Calculated properties

Task: estimate the PBEsol result for Mn2SSe in P-6m2, hexagonal (external pressure of 15 GPa).
Answer: magnetic moment per atom 0.00 μB per atom

Task: estimate the SevenNet-l3i5 (machine-learned potential) result for Ni3SSe2 in P3m1.
Answer: softest optical mode frequency at q = 0 (negative if unstable) 17.01 1/cm

Task: estimate the optB88-vdW result for TaNbCN in Cm, monoclinic.
Answer: mean density of states in a window of roughly ±0.2 eV centred on EF 0.520 states/eV per atom and average vF 3.350 10⁵ m/s

Task: estimate the MACE-MPA-0 (machine-learned potential) result for RuCo3Si8 (ruthenium cobalt silicide) in Cmmm, orthorhombic ((001) plane strained biaxially by -1.5%).
Answer: average volume per atom 13.3 Å^3/atom

Task: estimate the SevenNet-l3i5 (machine-learned potential) result for SrFeCO2 in P4/mmm, tetragonal ((100) plane strained biaxially by -2.4%).
Answer: elastic strain energy 6.522 meV atom⁻¹ and average in-plane stress (tensile positive) -3.006 GPa

Q: What does PBE give for β-tin silicon in I4_1/amd, tetragonal?
A: The mean density of states in a window of roughly ±0.2 eV centred on EF is 0.349 states/eV per atom and the average vF is 12.62 10⁵ m/s.

Q: What does PBEsol give for Co3Pd3In2Sb2 (cobalt palladium indium antimonide) in Pmm2, orthorhombic?
A: The magnetic moment per atom is 0.24 μB per atom.

Task: estimate the rev-vdW-DF2 result for PbSn2O3 (lead tin oxide) in P4/nmm, tetragonal (+0.75% [001] uniaxial strain).
Answer: a 3.896 Å, cell parameter along the c axis 14.98 Å, theoretical density 7.194 g/cm³, ⟨dNN⟩ 2.267 Å, shortest O–X distance (X in the first shell) 2.257 Å and longest O–neighbour distance in the first coordination sphere 2.314 Å

Q: What does PBEsol give for BaSrZr2O6 (barium strontium zirconium oxide) in Fm-3m, cubic?
A: The average volume per atom is 14.4 Å^3/atom.

Task: estimate the PET-MAD-S 1.6 (machine-learned potential) result for SnSi3 (tin silicide) in Fmm2, orthorhombic (strained +3.6% in shear between [100] and [001]) (remark: without LO-TO splitting).
Answer: highest optical phonon frequency at Γ 463 1/cm

Task: estimate the PBEsol result for HfTiSi2 in Pmc21 (-1% uniaxial strain along [010]).
Answer: mean density of states in a window of roughly ±0.2 eV centred on EF 0.264 states/eV per atom, elastic strain energy 1.490 meV atom⁻¹ and σ_uniaxial (tensile > 0) -2.880 GPa

Task: estimate the PBE result for cesium bromide in Pm-3m, cubic (with the lattice vectors of CsI).
Answer: computed smallest valence-to-conduction band gap at the same k-point 3.734 eV
Experimentally, unstrained CsBr (CsCl type, Pm-3m) has a band gap of 7.3 eV (mostly low-temperature values).

Task: estimate the PBE result for Ga5AlN6 (gallium aluminum nitride) in R3, rhombohedral (+1.6% [0001] uniaxial strain).
Answer: average volume per atom 11.7 Å^3/atom

Q: What does PBEsol give for SnSi2O6 in C2, monoclinic (+1.5% biaxial (001) strain at constant perpendicular cell length)?
A: The computed smallest valence-to-conduction band gap at the same k-point is 3.511 eV.

Q: What does r²SCAN+rVV10 give for NaKTaNbO6 in R3, rhombohedral?
A: The computed smallest valence-to-conduction band gap at the same k-point is 2.739 eV.

Q: What does PET-MAD-S 1.6 (machine-learned potential) give for Cd2TeSe in P4/mmm, tetragonal (remark: doubtful: it includes the strain energy of another functional's geometry)?
A: The formation energy per atom is -0.50 eV per atom.

Q: What does revTPSS give for ThCr2Si2-type BaPd2As2 (remark: doubtful: it includes the strain energy of another functional's geometry)?
A: The formation energy per atom is -0.75 eV per atom.

Task: estimate the MACE-MPA-0 (machine-learned potential) result for Ga3N2As in P3m1, trigonal.
Answer: average volume per atom 15.0 Å^3/atom

Task: estimate the GW (G0W0@PBE) result for MgZnO2 (magnesium zinc oxide) in P3m1, trigonal (-0.8% [0001] uniaxial strain).
Answer: computed smallest valence-to-conduction band gap at the same k-point 3.432 eV
Experiment gives MgZnO2 (alloy, P63mc) a band gap of 4.5 eV (film).

Q: What does WC give for CaCuO2 in P4/mmm?
A: The Debye temperature derived from elastic moduli is 576.4 K.

Q: What does PBEsol give for intermetallic CoMn in Cmmm, orthorhombic (external pressure of 6 GPa)?
A: The a is 2.673 Å, the lattice constant b is 3.978 Å, the cell parameter along the c axis is 3.964 Å, the theoretical density is 8.970 g/cm³, the ⟨dNN⟩ is 2.391 Å and the mean bond length between the Mn site and its 8 nearest neighbours is 2.394 Å.

Q: What does MACE-MPA-0 (machine-learned potential) give for Ir2PdNiSi4 (iridium palladium nickel silicide) in Pm, monoclinic?
A: The incompressibility is 174 GPa.

Task: estimate the PBEsol result for ilmenite-type manganese metastannate in R-3, rhombohedral (external pressure of 12 GPa).
Answer: maximum site-projected spin moment 4.264 μB

Task: estimate the r2SCAN result for AgInAsCl in P3m1 (+2% biaxial strain in the (0001) plane).
Answer: average volume per atom 28.7 Å^3/atom

Task: estimate the MACE-MPA-0+D3(BJ) (machine-learned potential) result for an atomically thin sheet of Sn2CO2 (in-plane strain: +1.5%, biaxial).
Answer: softest optical mode frequency at q = 0 (negative if unstable) 96.90 1/cm

Task: estimate the r2SCAN result for germanium monosulfide in P6_3mc, hexagonal.
Answer: computed band gap 0.99 eV
As measured, GeS (Pnma) has a band gap of 1.7 eV (approximate value).

Task: estimate the HSE06@PBE result for zinc silicon nitride in R3m, rhombohedral (external pressure of 6 GPa).
Answer: computed band gap 2.36 eV

Q: What does MACE-MPA-0 (machine-learned potential) give for an atomically thin sheet of HfZrSnS6 (hafnium zirconium tin sulfide) (in-plane strain: +1.2%, biaxial)?
A: The elastic strain energy is 3.034 meV atom⁻¹ and the mean normal membrane stress (tension positive) is 0.983 N/m.

Q: What does SevenNet-l3i5 (machine-learned potential) give for Cu2MgSiO4 in P-3m1, trigonal?
A: The incompressibility is 165 GPa.

Q: What does PBE give for HfZr3TiN5 (hafnium zirconium titanium nitride) in Cm, monoclinic (+2.4% [001] uniaxial strain)?
A: The computed band gap is 0.00 eV.

Task: estimate the r2SCAN result for La2VO5 (lanthanum vanadium oxide) in I4/m, tetragonal.
Answer: maximum site-projected spin moment 0.000 μB

Task: estimate the r2SCAN result for tetragonal titanium dihydride.
Answer: mean density of states in a window of roughly ±0.2 eV centred on EF 0.335 states/eV per atom